DFT results

Li2AgAl [#216]
functional: PET-MAD-S 1.6 (machine-learned potential)
atomic volume: 15.5 Å^3/atom
experimental value: volume = 16.00 Å³/atom (diffraction)

HfWO5 [#6], under uniaxial strain of +2.25% in the [100] direction
functional: PET-OMAD-S (machine-learned potential)
atomic volume: 13.7 Å^3/atom

ReMoO6 [#11]
functional: PET-OMAD-S (machine-learned potential)
remark: doubtful
atomic volume: 13.4 Å^3/atom

YNbSe4 [#187]
functional: LDA
atomic volume: 23.5 Å^3/atom

Sr2ScNbO6 [P4/mmm]
functional: PBE
atomic volume: 13.6 Å^3/atom

InBSF4 [#216]
functional: SevenNet-0 (machine-learned potential)
atomic volume: 13.7 Å^3/atom

Rb2SrGeI6 [#123], pressure: 1.5 GPa
functional: PBE
atomic volume: 44.8 Å^3/atom

PdNiGe [#156], biaxially strained by -0.8% in the (0001) plane
functional: PBEsol
remark: doubtful: it relaxed to a cell whose proportions differ from the given one's by over 8%
atomic volume: 13.4 Å^3/atom

Ir2Co3Ni [#12], under uniaxial strain of +2.4% in the [001] direction
functional: PBEsol
atomic volume: 11.9 Å^3/atom

GeSb2S4 [R3m], at 6 GPa
functional: vdW-DF-C09
atomic volume: 20.7 Å^3/atom

LaYTi2S6 [Fm-3m]
functional: revPBE
atomic volume: 21.3 Å^3/atom

BaNiS2 [#129], under uniaxial strain of +1% in the [110] direction
functional: vdW-DF2
atomic volume: 23.9 Å^3/atom
experimental value: unstrained BaNiS2 (P4/nmm): volume = 21.82 Å³/atom (diffraction)

ordered Sn1.5Ge1.5N4 [#174]
functional: PET-OMAD-S+D3(BJ) (machine-learned potential)
atomic volume: 13.7 Å^3/atom

ordered Ge0.5Si0.5O2 [#166]
functional: MACE-MPA-0 (machine-learned potential)
atomic volume: 19.2 Å^3/atom

ordered MoS0.5Se1.5 [#164]
functional: rVV10
atomic volume: 20.6 Å^3/atom

FeCoSi4 [R-3m]
functional: PBE
atomic volume: 12.9 Å^3/atom

CePdGa6 [#123], biaxially strained by -3% in the (100) plane
functional: PBEsol
atomic volume: 17.7 Å^3/atom

NaInCl4 [R-3m]
functional: PET-MAD-S 1.6 (machine-learned potential)
atomic volume: 24.0 Å^3/atom

WGeSiO6 [#3]
functional: CHGNet 0.3.0 (machine-learned potential)
remark: doubtful: it relaxed to a cell whose proportions differ from the given one's by over 8%
atomic volume: 17.6 Å^3/atom

LiFeNbO4 [#74]
functional: MACE-MPA-0 (machine-learned potential)
atomic volume: 12.2 Å^3/atom

B2 LuAu [#221], biaxially strained by +3% in the (001) plane
functional: r2SCAN
atomic volume: 22.2 Å^3/atom
experimental value: unstrained LuAu (Pm-3m): volume = 21.35 Å³/atom (diffraction)

In2GaAlSb4 [#115]
functional: r2SCAN
atomic volume: 32.1 Å^3/atom

Li3Cr4O8 [#166]
functional: PBE+U
atomic volume: 9.8 Å^3/atom

TaVS5 [#107], pressure: 4 GPa
functional: PET-OMat-S (machine-learned potential)
atomic volume: 29.4 Å^3/atom

CSi3 [#156]
functional: GFN1-xTB (tight binding)
atomic volume: 16.3 Å^3/atom

BaInP [#109], pressure: 4.5 GPa
functional: PET-OMAD-S (machine-learned potential)
atomic volume: 26.3 Å^3/atom

Hf3GeO8 [#123]
functional: PBE
atomic volume: 10.7 Å^3/atom

BiRuO3 [#161]
functional: r2SCAN
atomic volume: 12.1 Å^3/atom

ordered HgSe0.75S0.25 [#215], biaxially strained by -1.2% in the (001) plane
functional: Stillinger-Weber (force field)
atomic volume: 27.1 Å^3/atom

InGa5As2N8 [#111]
functional: MACE-MPA-0 (machine-learned potential)
atomic volume: 13.4 Å^3/atom

SrCaTi2O6 [#121], biaxially strained by +0.8% in the (001) plane
functional: PBEsol
atomic volume: 11.6 Å^3/atom

SrCu2O2 [#141], biaxially strained by -0.8% in the (001) plane
functional: PBE
atomic volume: 15.0 Å^3/atom